ordered SrSn0.5Ge1.5P3O12 (space group Cm) by r2SCANh -> formation energy from the elements -2.41 eV atom⁻¹
ordered Rh2Hg0.5Zn0.5Te (space group P4mm) by r²SCAN -> shear modulus 22 GPa, elastic modulus (E) 56 GPa
Ca2CuO2I2 (space group P4/mnc) by r2SCAN+U+rVV10 -> interlayer slip barrier per unit area 0.42 meV/Å^2, barrier height for layer gliding (at the higher-barrier gap where there are two) 0.42 meV/Å^2
ScNb2Tc2 (space group I4/mmm) by r²SCAN -> bulk modulus 172 GPa
Ta5N6 (space group P63/mcm), (11-22)-oriented surface by r²SCAN -> electron work function 4.11 eV
Pb3BiTe4 (space group Pm-3m), H interstitial by r2SCAN+rVV10 -> partial atomic volume of a single added H atom 4.0 Å³
Mg8TiHg5Zn2 (space group Pmm2), (114)-oriented surface by r²SCAN -> r2SCAN-calculated energy of nondissociative adsorption of H2 -0.36 eV
Mg2SnSe4 (space group I4/mmm) by r2SCAN+rVV10 -> mean atomic volume 23.2 Å³ per atom
Cu2MgSiTeSe3 (space group Cm) by the study of doping limits (r2SCAN, against HSE06's band edges) -> p-type dopability limit above the valence band edge -0.15 eV, EC − EF at the n-type doping limit 1.21 eV
SrSc3S4 (space group R-3m) by r²SCAN -> mean atomic volume 19.6 Å³ per atom
AlTi2Se4 (space group Fd-3m) by r2SCAN+rVV10 -> mean atomic volume 21.8 Å³ per atom
Al7Si28BC28N8 (space group P3m1) by HSE -> formation energy from the elements -0.51 eV atom⁻¹
half-Heusler NiZnSb, (331)-oriented surface, no spin by r²SCAN -> surface energy 1.04 J m-2
Mn4ScN5 (space group I4/m), (310)-oriented surface by r²SCAN -> electron work function 3.40 eV
HgZnBeTe3 (space group C2221) by r2SCAN+rVV10 -> energy above the lowest-energy combination of other phases 13 meV/atom
MgSc2Zr2N5 (space group I4/mmm), (001)-oriented surface by GGA-PBEsol -> surface energy 1.37 J m-2
MgNi14In4SbN4 (space group P21/m), (001)-oriented surface, no spin by r²SCAN -> surface energy 0.88 J m-2
tantalum pentoxide (space group I-4m2) by r²SCAN -> mean atomic volume 13.9 Å³ per atom [measured: Ta2O5 (Pmmm): volume 12.73 Å³/atom (diffraction)]
Cu3SbTe4 (space group I-42m), (211) surface by r2SCAN+rVV10 -> surface energy 0.47 J m-2
HfTaMoPb (space group C2/m), (001)-oriented surface by the study of adsorption in HSE06 (starting from r2SCAN's structures) -> HSE06 ΔE_ads(H) 0.72 eV
Ga4GeAs3 (space group P-43m) by r²SCAN -> magnetic moment per atom 0.00 μB per atom
Li2Y2Zr5N8 (space group P-3m1), (0001) surface by r²SCAN -> surface energy 0.60 J m-2
Na2HfTeO6 (space group P21/c) by HSE -> theoretical band-gap energy 4.86 eV
LiAgAl2Se4 (space group I-4), (101)-oriented surface, against: water by r2SCAN+rVV10 (remark: from the mean of two faces 0.5 eV apart; about 0.4 eV less on a face of like energy) -> E_vac − E_VBM (semilocal DFT) 6.15 eV, electron affinity (semilocal DFT) 3.53 eV
CsAgPt3Se4 (space group P6/mmm) by HSE -> theoretical minimum vertical gap between the valence and conduction bands 1.54 eV
NaLi2Sb (space group Fm-3m) by HSE -> theoretical band-gap energy 1.24 eV
Ti3Cu2ZnAl6 (space group P4/mmm) by r2SCAN+rVV10 -> shear modulus 88 GPa, elastic modulus (E) 214 GPa
Gd2MgHfO6 (space group Ibca) by r²SCAN -> magnetic moment per atom 0.00 μB per atom
MgBr4Cl5 (space group P1) by r2SCAN+rVV10 -> mean atomic volume 26.4 Å³ per atom
Cs3(H2S)3(SeH)2Br (space group Cm) by HSE -> formation energy from the elements -0.59 eV atom⁻¹
Hf3Hg2N2 (space group R-3m), (0001)-oriented surface by r²SCAN (remark: on (0001), next to Hg) -> energy barrier for dissociating gaseous H2 on the surface (r²SCAN) 1.23 eV, H2 dissociation TS energy (r2SCAN) 1.23 eV, r2SCAN energy of H2 fragments coadsorbed on neighboring sites 0.64 eV
Ti3MoN4 (space group Cmmm) by r²SCAN -> mean atomic volume 9.6 Å³ per atom